Simulation summary

Ge5Si (space group No. 157), phosphorus-on-silicon substitution, 1 out of 6 by DFT-HSE06 (remark: doubtful) => substitution energy 0.62 eV
InGa3P3Sb (space group No. 6) by DFT-r2SCAN => lattice constant a 7.029 Å, lattice constant b 4.059 Å, lattice constant c 7.046 Å, density 4.725 g/cm³, mean distance to the nearest neighbour 2.424 Å, β of the conventional cell 109.6 °
Sn2SiTe3S (space group No. 8) by DFT-PBEsol => volume 32.6 Å³ per atom
YAlO3 (space group No. 74) by DFT-PBEsol => volume 10.1 Å³ per atom; vs expt.: YAlO3 (P63/mmc): volume = 12.34 Å³/atom (diffraction)
ZrSnS3Se (space group No. 44) by r2SCAN0 => computed widest gap near the Fermi level 1.557 eV, computed gap between filled and empty levels 1.557 eV
WCo2Al (space group No. 123), (110) facet, film thickness 7.6 Å by DFT-r2SCAN => work function 4.79 eV
InAl3P3As (space group No. 25), carbon-on-phosphorus substitution (site 3 of 3), 1 out of 12 by WC (remark: doubtful: it includes the strain energy of another functional's geometry) => substitution energy 2.54 eV
PrCu9Cd2 (space group P4/mbm), (100) surface, 8.3 Å film by DFT-PBEsol => mean distance to the nearest neighbour 2.530 Å, distance between the film's outermost nuclei 7.130 Å, shortest distance between two atoms 2.388 Å
Pb2Sn2Se3Te (space group No. 38) by HISS => hole mass (harmonic mean over directions) 0.116 m_e
MgCd5S6 (space group No. 156), arsenic-on-sulfur substitution (site 2 of 6), 1 out of 18 by DFT-PBEsol => computed widest gap near the Fermi level 0.890 eV, computed gap between filled and empty levels 0.000 eV
ZrSe2Cl2 (space group C2/m), sheet, 1 layer by HSE06+D3 => cleavage energy 0.18 J/m²
TlMnSbI6 (space group P312), neutral H interstitial, 27-atom cell, from the pure elements by r2SCAN+rVV10 => formation energy 1.34 eV
MnCo3Ga4 (space group No. 123), (110) facet, film thickness 5.9 Å by DFT-PBEsol (remark: doubtful: the cells may be in different spin or electronic states, so their differences needn't come from the stated change) => work function 4.84 eV
Pd3Ag (space group No. 194), (0001) facet, film thickness 9.1 Å by DFT-PBEsol => surface energy 1.43 J/m²
Au3Cu2 (space group No. 139), (110) facet, film thickness 8.0 Å by MACE-MPA-0 (machine-learned potential) => surface energy 0.97 J/m²; vs expt.: Cu0.4Au0.6 (alloy): mean surface energy = 0.91 J/m² (1123 K)
Zr3SiO8 (space group No. 121), nitrogen-on-oxygen substitution (4-fold site), 1 out of 32 by SevenNet-0 (machine-learned potential) => substitution energy 4.89 eV